DFT results

Q: What does GGA-PBEsol give for tetragonal V2MoTa3C6 (space group No. 99) (remark: without LO-TO splitting)?
A: The highest zone-center phonon frequency is 728 cm-1.

Q: What does SevenNet-0 (machine-learned potential) give for tetragonal Hf2GeAs3 (space group No. 115) (remark: without LO-TO splitting)?
A: The highest zone-center phonon frequency is 180 cm-1.

Task: estimate the r2SCAN meta-GGA result for Zr2Co2Ag (space group Immm) (+0.75% biaxial strain in the (001) plane) (remark: without LO-TO splitting).
Answer: highest zone-center phonon frequency 300 cm-1

Task: estimate the HSE06 hybrid DFT result for rhombohedral Ba4As2HBr (space group No. 166) (+1.5% equibiaxial strain in (0001)) (remark: without LO-TO splitting).
Answer: highest zone-center phonon frequency 579 cm-1

Q: What does MACE-MPA-0 (machine-learned potential) give for V2MoZn (space group P4/nmm) (remark: without LO-TO splitting)?
A: The highest zone-center phonon frequency is 264 cm-1.

Q: What does GGA-PBEsol give for cubic AlGaYLa (space group No. 216) (remark: without LO-TO splitting)?
A: The highest zone-center phonon frequency is 234 cm-1.

Task: estimate the PET-OMAD-S (machine-learned potential) result for AuSbSe2 (space group R-3m) (remark: without LO-TO splitting).
Answer: highest zone-center phonon frequency 255 cm-1

Q: What does MACE-MPA-0 (machine-learned potential) give for triclinic CuLu3O6 (space group No. 2) (under uniaxial strain of +1% in the [100] direction) (remark: without LO-TO splitting)?
A: The highest zone-center phonon frequency is 612 cm-1.

Q: What does PET-MAD-S 1.6 (machine-learned potential) give for hexagonal Ti3Zr3Ge2As (space group No. 189) (+2% biaxial (0001) strain at constant perpendicular cell length) (remark: without LO-TO splitting)?
A: The highest zone-center phonon frequency is 272 cm-1.

Q: What does PET-OMat-S+D3(BJ) (machine-learned potential) give for In2Al3GaAs4P2 (space group Cm) (at 3 GPa) (remark: without LO-TO splitting)?
A: The highest zone-center phonon frequency is 412 cm-1.

Task: estimate the PBE0 result for cubic ZrMnF6 (remark: without LO-TO splitting).
Answer: highest zone-center phonon frequency 644 cm-1

Q: What does r2SCAN meta-GGA give for tetragonal ordered Sn0.3Si0.7 (space group No. 119) (P = 0.5 GPa) (remark: without LO-TO splitting)?
A: The highest zone-center phonon frequency is 469 cm-1.

Q: What does HSE06 hybrid DFT give for rhombohedral Sc2CuO (space group No. 160) (remark: without LO-TO splitting)?
A: The highest zone-center phonon frequency is 353 cm-1.

Task: estimate the GGA-PBEsol result for orthorhombic AlIn2As3 (space group No. 36) (remark: without LO-TO splitting).
Answer: highest zone-center phonon frequency 342 cm-1

Task: estimate the DFT-LDA result for cubic AlCoSb (space group No. 216) (remark: without LO-TO splitting).
Answer: highest zone-center phonon frequency 272 cm-1

Q: What does Stillinger-Weber (force field) give for cinnabar-type CdTe (space group No. 152) (remark: without LO-TO splitting)?
A: The highest zone-center phonon frequency is 173 cm-1.
In experiments on CdTe (F-43m), the highest zone-centre phonon is 141 cm⁻¹ (Raman scattering).

Task: estimate the GGA-PBEsol result for cubic PtCoSi (space group No. 216) (remark: without LO-TO splitting).
Answer: highest zone-center phonon frequency 391 cm-1

Q: What does HSE06 hybrid DFT give for trigonal Sn2O (space group No. 164) (remark: without LO-TO splitting)?
A: The highest zone-center phonon frequency is 161 cm-1.

Task: estimate the r2SCAN meta-GGA result for rhombohedral Ga7P5Sb2 (space group No. 160) (remark: without LO-TO splitting).
Answer: highest zone-center phonon frequency 380 cm-1

Task: estimate the r2SCAN meta-GGA result for KHBr2 (space group R-3m) (-1.2% uniaxial strain along [1-100]) (remark: without LO-TO splitting).
Answer: highest zone-center phonon frequency 840 cm-1

Task: estimate the r2SCAN meta-GGA result for BaSrCdF6 (space group Imm2) (remark: without LO-TO splitting).
Answer: highest zone-center phonon frequency 358 cm-1

Q: What does PET-MAD-S 1.6 (machine-learned potential) give for hexagonal Sc2SbS (space group No. 187) (remark: without LO-TO splitting)?
A: The highest zone-center phonon frequency is 283 cm-1.

Q: What does PET-MAD-S 1.6 (machine-learned potential) give for trigonal Hf4Si2CN (space group No. 164) (remark: without LO-TO splitting)?
A: The highest zone-center phonon frequency is 569 cm-1.

Q: What does r2SCAN meta-GGA give for In3Al3Sb2As4 (space group P3m1) (-2% biaxial strain in the (11-20) plane) (remark: without LO-TO splitting)?
A: The highest zone-center phonon frequency is 381 cm-1.

Q: What does r²SCAN+D3(BJ) give for SnTiSe2Te2 (space group P3m1) (remark: without LO-TO splitting)?
A: The highest zone-center phonon frequency is 273 cm-1.

Task: estimate the GGA-PBEsol result for ZrCuSn (space group P63/mmc) (remark: without LO-TO splitting).
Answer: highest zone-center phonon frequency 226 cm-1

Q: What does DFT-LDA give for monoclinic ClF (space group No. 14) (remark: doubtful: it relaxed to a cell whose proportions differ from the given one's by over 8%; without LO-TO splitting)?
A: The highest zone-center phonon frequency is 644 cm-1.

Q: What does HSE06 hybrid DFT give for Cd3ZnSe4 (space group Amm2) (+2.4% shear strain between [010] and [100]) (remark: without LO-TO splitting)?
A: The highest zone-center phonon frequency is 193 cm-1.

Q: What does GGA-PBEsol give for rhombohedral Al2CuNiPt2 (space group No. 160) (shear strain of +2.25% between the [1-100] and [11-20] directions) (remark: without LO-TO splitting)?
A: The highest zone-center phonon frequency is 328 cm-1.

Q: What does r2SCAN meta-GGA give for rhombohedral AuSr2O2I (space group No. 166) (remark: without LO-TO splitting)?
A: The highest zone-center phonon frequency is 591 cm-1.

Task: estimate the GGA-PBEsol result for orthorhombic AuSb (space group No. 63) (remark: without LO-TO splitting).
Answer: highest zone-center phonon frequency 164 cm-1

Q: What does SevenNet-l3i5 (machine-learned potential) give for tetragonal Pd5ScS (space group No. 123) (remark: without LO-TO splitting)?
A: The highest zone-center phonon frequency is 238 cm-1.